mTASK predicts that Pb₄CdS₃Se₂ (I4mm) has a calculated Eg (direct) of 1.736 eV. DD-PBE0 predicts that C12H10Cl2HgN2O4 (P-1) (at 0.5 GPa) has a calculated Eg (direct) of 4.807 eV. hybrid DFT (HSE06) gives Cd₂Hg₂ZnTe₅ (cadmium mercury zinc telluride) (I4̄m2) a calculated Eg (direct) of 0.933 eV. PBE0 predicts that CaSc₂O₄ (calcium scandium oxide) (Pnma) (+4.5% uniaxial strain along [010]) has a calculated Eg (direct) of 5.940 eV. evGW@r2SCAN gives ordered Ge₁.₅Si₁.₅N₄ (R3) a calculated Eg (direct) of 5.696 eV. DFT (r2SCAN) predicts that Ba₂BiTaO₆ (barium bismuth tantalum oxide) (R3̄) (-0.8% uniaxial strain along [11-20]) (remark: doubtful: the cells may differ in a second way, such as a distortion that only some of them made, so their differences needn't come from the stated change) has a calculated Eg (direct) of 2.833 eV. Measurements on Ba2BiTaO6 (R-3) find a band gap of 3.2 eV (film, 40 nm, optical absorption). DD-PBE0 predicts that C₂Cl₄N₃P (Cmcm) (at 6 GPa) has a calculated Eg (direct) of 5.506 eV. DD-r2SCANH predicts that C₆H₄BBrO₂ (C2/c) (-1.5% biaxial strain in the (001) plane) has a calculated Eg (direct) of 6.480 eV. hybrid DFT (HSE06) predicts that C₁₃H₁₁Br₂N₂Sb (Cm) (at 4 GPa) has a calculated Eg (direct) of 2.919 eV. revPBE0 predicts that NiN₄H₆O₄ (C2/m) (at 6 GPa) has a calculated Eg (direct) of 4.184 eV and a median of the energy distribution of optical transitions of 10.53 eV. CAM-B3LYP gives Mg₆TiO₈ (magnesium titanium oxide) (Fm3̄m) (+1% uniaxial strain along [001]) a calculated Eg (direct) of 8.816 eV, a ΔE vs. the undeformed cell of 0.614 meV per atom and a uniaxial stress σ (positive in tension) of 1.960 GPa. DFT (LDA) gives Sc₂Ge₂O₇ (C2/m) (on the lattice of Sc2Si2O7) a calculated Eg (direct) of 4.667 eV. hybrid DFT (HSE06) predicts that HfRuFeGe (hafnium ruthenium iron germanide) (F4̄3m) has a calculated Eg (direct) of 1.309 eV. hybrid DFT (HSE06) gives LaAlTiO₅ (lanthanum aluminum titanium oxide) (C2/c) (+3% biaxial strain in the (001) plane) a calculated Eg (direct) of 5.339 eV, a directional harmonic mean hole mass ⟨1/mh*⟩⁻¹ of 3.997 m0, a ΔE vs. the undeformed cell of 16.73 meV per atom and a mean biaxial stress (tension positive) of 7.128 GPa. HSEsol+SOC predicts that Na₅PO₄Te (P4/nmm) has a calculated Eg (direct) of 3.472 eV and a directional harmonic mean hole mass ⟨1/mh*⟩⁻¹ of 1.260 m0. vdW-DF-cx predicts that InSeO₃F (P1̄) (on the lattice of ScSeO3F) has a calculated Eg (direct) of 3.509 eV. hybrid DFT (HSE06) gives YAuOS (Cmme) (+1% biaxial strain in the (001) plane) a calculated Eg (direct) of 1.235 eV, a ΔE vs. the undeformed cell of 1.630 meV per atom and a mean biaxial stress (tension positive) of 1.567 GPa. HSE06@PBE predicts that Zn₆SSe₂Te₃ (Pm) has a calculated Eg (direct) of 1.857 eV. ωB97X gives Cu₃AgZn₂Si₂Te₈ (C2) a calculated Eg (direct) of 5.169 eV and a median of the energy distribution of optical transitions of 9.085 eV. HSEsol gives LiN₃ (lithium nitride) (R3̄m) a calculated Eg (direct) of 5.397 eV and a directional harmonic mean hole mass ⟨1/mh*⟩⁻¹ of 1.867 m0. sX-LDA predicts that AgAuN₂O₆ (P2) (at 8 GPa) has a calculated Eg (direct) of 2.665 eV. HLE16 predicts that β-HgS (F-43m) (+2.4% uniaxial strain along [110]) has a calculated Eg (direct) of 0.597 eV. Measurements on HgS (F-43m) find an optical gap of 0.54 eV (film, absorption edge from transmission and reflection). revTPSS predicts that HfZrO4 (I41/amd) has a calculated Eg (direct) of 3.572 eV. PBEsol+U gives LaAlO3 (Imma) a calculated Eg (direct) of 3.772 eV. As measured, LaAlO3 (perovskite, R-3c) has a band gap of 5.6 eV.